Ca1 H4 Pt1 (#71) / SevenNet-0 (machine-learned potential) (remark: doubtful: it relaxed to a cell whose proportions differ from the given one's by over 8%) / enthalpy of formation: -0.5 eV per atom
Ag1 Sb1 Se3 (#63) / GGA-PBEsol / density of states within about 0.2 eV of the Fermi energy: 0.211 states/eV per atom / shear modulus (VRH average): 14.16 GPa / Hill Young's modulus E_H: 39.27 GPa / Poisson's ratio ν_H in the Hill approximation: 0.387 / aggregate compressional wave velocity V_P: 3.432 km/s / transverse sound velocity v_t of the polycrystalline aggregate: 1.474 km/s
MnNiSi4 (P4/mmm) / HSE / enthalpy of formation: 0.0 eV per atom
Au1 Ba2 Cu1 (#225) / vdW-DF-cx (remark: doubtful) / avg. Fermi velocity v_F: 4.847 10⁵ m/s
PtPdSi4 (P4/mmm) / MACE-MPA-0 (machine-learned potential) / minimum optical phonon frequency ω_min at the Γ point (imaginary modes negative): 33.02 cm^-1
ordered Ga0.5In0.5S0.5Se0.5 (#160) / GGA-PBEsol (remark: without LO-TO splitting) / highest phonon wavenumber at q = 0 (without LO–TO splitting): 223 cm^-1
alpha-As2Te3 (C2/m), -4.5% uniaxial strain along [001], other dimensions held / SevenNet-l3i5+D3(BJ) (machine-learned potential) (remark: without LO-TO splitting) / highest phonon wavenumber at q = 0 (without LO–TO splitting): 190 cm^-1; vs experiment: unstrained As2Te3 (alpha, monoclinic, C2/m): highest zone-centre phonon 200 cm⁻¹ (powder, 300 K, Raman spectroscopy)
Au2Ge2BiSb (Pm), -1% uniaxial strain along [001] / HSE (remark: doubtful: it relaxed to a cell whose proportions differ from the given one's by over 8%) / calculated E_gap: 0.0 eV
Ag1 Ni2 Si1 (#140) / SCAN (remark: doubtful: it includes the strain energy of another functional's geometry) / enthalpy of formation: -0.1 eV per atom
LiAlS2 (lithium aluminum disulfide) (#122) / rSCAN / enthalpy of formation: -1.5 eV per atom
chalcopyrite copper indium telluride, -3% [100] uniaxial strain / HISS / calculated E_gap: 1.4 eV; vs experiment: unstrained CuInTe2 (I-42d): band gap 1.0 eV
As1 Ti1 Zr1 (#139), 15 GPa / PBEsol+SOC / density of states within about 0.2 eV of the Fermi energy: 0.520 states/eV per atom
B1 S3 Y1 (#12), (001) in-plane biaxial strain of +1.5% / GGA-PBEsol (remark: without LO-TO splitting) / highest phonon wavenumber at q = 0 (without LO–TO splitting): 676 cm^-1
Al6 As5 P1 (#21), (001) in-plane biaxial strain of -1.5% / GFN1-xTB (tight binding) / volume: 21 Å³ per atom
ordered CdS0.25Se0.25Te0.5 (#111), applied [001]–[100] shear of +6.75% / GGA-PBEsol / minimum optical phonon frequency ω_min at the Γ point (imaginary modes negative): 37.65 cm^-1
Ga4 Pt3 Sr1 (#123) / LDA / calculated E_gap: 0.0 eV
ordered Sc0.25In0.5Al0.25N (#166) / HSE / calculated E_gap: 2.9 eV
In4 N2 P1 Sb1 (#156), (0001) in-plane biaxial strain of -3% / LDA (remark: without LO-TO splitting) / highest phonon wavenumber at q = 0 (without LO–TO splitting): 505 cm^-1
BaSr2CaSe4 (P2/m), -2% uniaxial strain along [100] / r²SCAN / total energy per atom referenced to zero strain: 2.431 meV/atom / uniaxial stress σ (positive in tension): -1.233 GPa
As2 Bi1 Cs1 Zn4 (#123) / HSE (remark: without LO-TO splitting) / highest phonon wavenumber at q = 0 (without LO–TO splitting): 217 cm^-1
V3Cr5 (P4/mmm) / GGA-PBEsol / volume: 12 Å³ per atom
Ba2 Fe1 O3 (#71) / r2SCAN+SOC / density of states within about 0.2 eV of the Fermi energy: 0.164 states/eV per atom / maximum local spin moment: 2.908 Bohr magnetons / maximum on-site orbital magnetic moment (absolute value): 0.043 Bohr magnetons
Al5 Ir1 Rh4 (#83) / HSE (remark: doubtful: it includes the strain energy of another functional's geometry) / enthalpy of formation: -1.3 eV per atom
Cu3TaSe4 (P-43m), on the lattice of Cu3AsSe4 / HSE / calculated E_gap: 1.2 eV; vs experiment: unstrained Cu3TaSe4 (P-43m): band gap 2.35 eV